First-principles data

compound	symmetry	case	method	remark	result	measured
MnO<sub>6</sub>Pb<sub>2</sub>Te	Fm-3m, #225	lattice parameters set to Ba<sub>2</sub>MnTeO<sub>6</sub> values	HSE12	-	max. atomic spin moment m<sub>s</sub> 4.473 Bohr magnetons	-
Ga<sub>3</sub>GdO<sub>6</sub>	R3, #146	-1.2% [0001] uniaxial strain	r²SCAN	-	max. atomic spin moment m<sub>s</sub> 6.898 Bohr magnetons; E<sub>strain</sub> 1.029 meV atom⁻¹; applied uniaxial stress (σ > 0 for tension) -2.584 GPa	-
Cu<sub>2</sub>InO<sub>6</sub>Sb	R3, #146	-	r²SCAN	-	max. atomic spin moment m<sub>s</sub> 0.729 Bohr magnetons	-
Br2Cl4MoRb2	I4/mmm, #139	lattice parameters set to Cs2MoCl4Br2 values	r²SCAN+SOC	-	max. atomic spin moment m<sub>s</sub> 1.699 Bohr magnetons; max. abs. orbital moment on a single atom 0.018 Bohr magnetons	-
CaVO2	R-3m	-	HSE	not the ground state	max. atomic spin moment m<sub>s</sub> 2.426 Bohr magnetons	-
Rb2CuF5	P4/mmm	-	MGGAC	not the ground state	max. atomic spin moment m<sub>s</sub> 1.246 Bohr magnetons	-
LiFeBr4	I-4	on the lattice of LiFeCl4	GGA-PBEsol	-	max. atomic spin moment m<sub>s</sub> 3.640 Bohr magnetons	-
F<sub>4</sub>N<sub>2</sub>V	P-1, #2	-	GGA-PBEsol	-	max. atomic spin moment m<sub>s</sub> 1.100 Bohr magnetons	-
CuF<sub>3</sub>	C2/m, #12	-0.8% (001) biaxial strain	LDA+U	-	max. atomic spin moment m<sub>s</sub> 1.081 Bohr magnetons	-
K2FeGeTe4	I-42m	+0.5% uniaxial strain along [001]	r²SCAN	-	max. atomic spin moment m<sub>s</sub> 3.517 Bohr magnetons; E<sub>strain</sub> 0.150 meV atom⁻¹; applied uniaxial stress (σ > 0 for tension) 0.290 GPa	-
NiO<sub>4</sub>W	P2/c, #13	+1.5% (010) biaxial strain	SCAN+rVV10	not the ground state	max. atomic spin moment m<sub>s</sub> 1.696 Bohr magnetons	unstrained NiO4W (P2/c): ordered moment 2.25 μB (single crystal, for Ni, single-crystal neutron diffraction)
CaFeO<sub>4</sub>	I-4, #82	lattice parameters set to CaRuO<sub>4</sub> values	GGA-PBEsol	-	max. atomic spin moment m<sub>s</sub> 1.176 Bohr magnetons	-
Ba<sub>2</sub>FeO<sub>6</sub>Sc	Fm-3m, #225	-	LAK	not the ground state	max. atomic spin moment m<sub>s</sub> 2.732 Bohr magnetons	-
BrCl<sub>5</sub>Cs<sub>2</sub>Mn	I4mm, #107	-	optB88-vdW+U+SOC	-	max. atomic spin moment m<sub>s</sub> 3.504 Bohr magnetons; max. abs. orbital moment on a single atom 0.003 Bohr magnetons	-
AlFeLa<sub>2</sub>O<sub>6</sub>	I4/m, #87	+3% (001) biaxial strain	optB86b-vdW+SOC	not the ground state	max. atomic spin moment m<sub>s</sub> 3.946 Bohr magnetons; max. abs. orbital moment on a single atom 0.022 Bohr magnetons	-
ReNb2ZrS8	P3m1, #156	-	HISS	-	max. atomic spin moment m<sub>s</sub> 0.668 Bohr magnetons	-
Fe<sub>2</sub>MgO<sub>3</sub>	C2/m, #12	under 4.5 GPa pressure	r²SCAN+SOC	not the ground state	max. atomic spin moment m<sub>s</sub> 3.549 Bohr magnetons; max. abs. orbital moment on a single atom 0.062 Bohr magnetons	-
NiSr2BaO4	C2/c, #15	-	PBEsol+SOC	-	max. atomic spin moment m<sub>s</sub> 1.253 Bohr magnetons; max. abs. orbital moment on a single atom 0.103 Bohr magnetons	-
F<sub>6</sub>PRh	R-3, #148	-	PBEsol+SOC	-	max. atomic spin moment m<sub>s</sub> 1.778 Bohr magnetons; max. abs. orbital moment on a single atom 0.391 Bohr magnetons	-
IrLi<sub>4</sub>O<sub>4</sub>	C2/m, #12	-	PBEsol+SOC	not the ground state	max. atomic spin moment m<sub>s</sub> 1.449 Bohr magnetons; max. abs. orbital moment on a single atom 0.175 Bohr magnetons	-
AgAlNi<sub>2</sub>O<sub>4</sub>	I-42m, #121	-	LDA+U	-	max. atomic spin moment m<sub>s</sub> 1.591 Bohr magnetons	-
Bi<sub>2</sub>CuO<sub>4</sub>	P4/ncc, #130	-	HISS	not the ground state	max. atomic spin moment m<sub>s</sub> 0.744 Bohr magnetons	ordered moment 0.85 μB (for Cu, by neutron diffraction)
CoIn<sub>2</sub>Sc<sub>3</sub>	P4/mmm, #123	-1.2% (110) biaxial strain	PBEsol+SOC	-	max. atomic spin moment m<sub>s</sub> 0.807 Bohr magnetons; max. abs. orbital moment on a single atom 0.037 Bohr magnetons	-
Sr2Cr2OSe2F2	I4/mmm	at 12 GPa	HSE	-	max. atomic spin moment m<sub>s</sub> 3.238 Bohr magnetons	-
Mn<sub>3</sub>S<sub>2</sub>Te<sub>2</sub>Zn	R3m, #160	-	HSE	not the ground state	max. atomic spin moment m<sub>s</sub> 4.604 Bohr magnetons	-
PbRuTeO6	P312	+2% biaxial strain in the (0001) plane, other dimensions held	HSE	-	max. atomic spin moment m<sub>s</sub> 1.343 Bohr magnetons; E<sub>strain</sub> 12.34 meV atom⁻¹; mean biaxial stress (tension positive) 6.689 GPa	-
V2Mo2SSe7	P3m1	-	HSE	-	max. atomic spin moment m<sub>s</sub> 1.239 Bohr magnetons	-
B<sub>2</sub>FeO<sub>6</sub>Y	R-3, #148	-	r²SCAN	not the ground state	max. atomic spin moment m<sub>s</sub> 4.137 Bohr magnetons	-
I<sub>4</sub>MnRb<sub>2</sub>	I4/mmm, #139	-0.75% (001) biaxial strain	r²SCAN+rVV10	-	max. atomic spin moment m<sub>s</sub> 4.582 Bohr magnetons	-
MoO<sub>6</sub>TiV<sub>2</sub>	R3, #146	-	MS-B86bl	doubtful	max. atomic spin moment m<sub>s</sub> 1.955 Bohr magnetons	-
NaO<sub>2</sub>Tb	I4<sub>1</sub>/amd, #141	+0.5% (001) biaxial strain	GGA-PBEsol	-	max. atomic spin moment m<sub>s</sub> 5.814 Bohr magnetons; E<sub>strain</sub> 0.476 meV atom⁻¹; mean biaxial stress (tension positive) 1.147 GPa	-
BaCl<sub>6</sub>NiZn	P312, #149	-	TASK	-	max. atomic spin moment m<sub>s</sub> 1.639 Bohr magnetons	-